Calculations on CdSnN2 (R3m) with r2SCAN yield a theoretical VBM–CBM gap of 0.00 eV.

With PBE, we obtain for SiGe (Pnma, orthorhombic) a maximum first-shell bond length around silicon of 2.442 angstrom.

With PW91, we obtain for Ag3Au3Sn2 (R3m, rhombohedral) an E_form of -0.01 eV atom⁻¹.

In experiments on Fe3Ga (Fm-3m) at ambient pressure, a = 5.812 Å. Calculations on D03 Fe3Ga (pressure: 5 GPa) with PBEsol yield a lattice constant a of 5.654 angstrom, a ρ of 8.721 g/cc, a mean NN distance of 2.448 angstrom and a mean Ga-site bond distance (CN = 8) of 2.448 angstrom.